Calculated properties

hexagonal Mn2Ge (P63/mmc) by DFT-r2SCAN => density 7.00 g/cm³, cohesive energy 3.60 eV/atom, states at Fermi level 0.411 per eV per atom
orthorhombic strontium hafnium oxide (Pnma) by r2SCAN+rVV10 => magnetic moment 0.0 μB per atom
UNiGa5 (P4/mmm) by DFT-r2SCAN => magnetic moment 0.0 μB per atom
monoclinic Li2Cr3WO8 (Cc) by r2SCAN+U => formation energy -2.3 eV per atom
orthorhombic LaPtGe (Pnma) by DFT-r2SCAN => formation energy -1.1 eV per atom
rhombohedral Ag2Se (silver(I) selenide) (R-3) by DFT-r2SCAN => volume 22 Å³ per atom; vs experimental value: Ag2Se (P212121): volume 19.80 Å³/atom (diffraction)
Li2SnO3 (C2/m) by r2SCAN+rVV10 => formation energy -2.1 eV per atom
tetragonal Co2NiPd (P4/nmm) by DFT-r2SCAN => formation energy 0.0 eV per atom
cubic Nb6GaSn (Pm-3) by DFT-r2SCAN => theoretical band gap 0.0 eV
trigonal CaBe2AsP (P3m1) by AFQMC on cohesion (against r2SCAN) => correction by AFQMC to the cohesive energy -0.12 eV per atom
Ba2AgWO6 (I4/mmm) by DFT-r2SCAN => density 7.55 g/cm³, energy above competing phases 50 meV/atom, cohesive energy 5.55 eV/atom, states at Fermi level 0.13 per eV per atom
HfGeTe (P4/nmm) by r2SCAN+rVV10 => formation energy -0.8 eV per atom
CrThRuO6 (P-31c) by r2SCAN+rVV10 => magnetic moment 0.0 μB per atom
Eckstrom–Adcock carbide (Fe7C3) (P63mc) by PBEsol+DMFT at 600 K with a fixed double counting => magnetic ions' share of the states at the poorer edge of the gap by DMFT, taken as 0 if there is no gap or a wide band sets it 0.0 %
Sc5InAl2O12 (P1) by DFT-r2SCAN => formation energy -3.5 eV per atom
tetragonal GeP2 (germanium diphosphide) (P-421m) by G0W0 from r2SCAN => least direct gap by G0W0 from r2SCAN 2.13 eV, excess of the least direct gap over the band gap by G0W0 from r2SCAN 0.35 eV
rhombohedral PdTiF6 (R-3) by r2SCAN+rVV10 => formation energy -2.8 eV per atom
trigonal Pt2Al3 (P-3m1) by DFT-PBE => theoretical band gap 0.0 eV
triclinic Na2Cu2Si4O11 (P-1) by DFT-r2SCAN => magnetic moment 0.0 μB per atom
cubic Se (elemental selenium) (Fd-3m) by DFT-PBE => volume 26 Å³ per atom; vs experimental value: Se (P21/c): volume 29.81 Å³/atom (299 K, diffraction)
rhombohedral KZn4P3 (R-3m) by r2SCAN+rVV10 => formation energy -0.4 eV per atom
orthorhombic VO2F (vanadium dioxide fluoride) (Cmcm) by r2SCAN, of the electrons alone, at long wavelengths => refractive index 2.227, birefringence 0.860
monoclinic RbTlTe (P21/m) by r2SCAN+rVV10 => density 5.79 g/cm³, energy above competing phases 10 meV/atom, cohesive energy 2.68 eV/atom
cubic BaSrCrRuO6 (F-43m), pair: Cr Ru by PET-OMATPES, in a cluster expansion on structures that the potential relaxed and DFT didn't => disordering temperature by a learned potential's cluster expansion 1756 K, temperature of full disorder by a learned potential's cluster expansion 1881 K, share of antisites at 1000 K by a learned potential's cluster expansion 0.6 %, ordering energy by a learned potential's cluster expansion 23 meV per atom
KNiRuO4 (Pm) by DFT-HSE06 => magnetic moment 0.1 μB per atom
Hf2BSe MAX phase by DFT-PBE => magnetic moment 0.0 μB per atom
cubic CsTlPdF6 (F-43m) by DD-r2SCANH with spin-orbit coupling => excess of the least direct gap over the band gap by DD-r2SCANH 0.01 eV
rhombohedral Y2Fe17, transition: Curie by r2SCAN linear response, Monte Carlo => Curie temperature by linear response 1488 K; vs experimental value: Curie temperature 330 K (Th2Zn17 type)
tetragonal LiMgZnVO4 (P41) by r2SCAN+U => density 4.75 g/cm³
rhombohedral Bi2MgTe4 (R-3m) by r2SCAN+rVV10 => volume 33 Å³ per atom
Y2CoAlO6 (P21/c) by DFT-PBE => theoretical least direct gap 1.15 eV
tetragonal CsMgI3 (cesium magnesium triiodide) (I4/mcm) by rev-vdW-DF2 => magnetic moment 0.0 μB per atom